DFT results

crystal & space group & case & method & result & observed \\
\hline
MgNi2AgGe2 & Pmn21 & - & PBEsol & calculated energy gap 0.00 eV & - \\
NiTi$_{2}$ & #225 & - & revPBE & atomic volume 16.9 Å³ per atom & NiTi2 (Fd-3m): volume 14.94 Å³/atom (diffraction) \\
Al2GeSiO7 & Cm & - & PBEsol & atomic volume 10.5 Å³ per atom & - \\
BaSrHf2O6 & P4/mmm & (001) in-plane biaxial strain of -1.5% & PBEsol & average in-plane stress (σ$_{xx}$ + σ$_{yy}$)/2 (tensile > 0) -6.671 GPa & - \\
ordered Ge$_{0.5}$Si$_{2.5}$N$_{4}$ & #6 & +1.5% isotropic strain within the (001) plane & GFN1-xTB (tight binding) & hole effective mass m$_{h}$* harmonically averaged over directions 1.834 m_0; total energy per atom referenced to zero strain 5.123 meV atom⁻¹; average in-plane stress (σ$_{xx}$ + σ$_{yy}$)/2 (tensile > 0) 4.667 GPa & - \\
cubic barium dichloride & - & +0.75% uniaxial strain parallel to [001] & LDA & calculated energy gap 5.29 eV & - \\
Zn2SnSiO6 & R3 & - & rigid-ion Morse (force field) & isotropic shear modulus μ (Hill approximation) 67.80 GPa; Hill-averaged Young's modulus 178.1 GPa; elastic stiffness coefficient c$_{11}$ 325.7 GPa; elastic stiffness coefficient c$_{12}$ 140.6 GPa; elastic stiffness coefficient c$_{13}$ 67.88 GPa; elastic stiffness coefficient c$_{33}$ 256.0 GPa & - \\
HfSn3O8 & Immm & - & SevenNet-l3i5+D3(BJ) (machine-learned potential) & atomic volume 12.5 Å³ per atom & - \\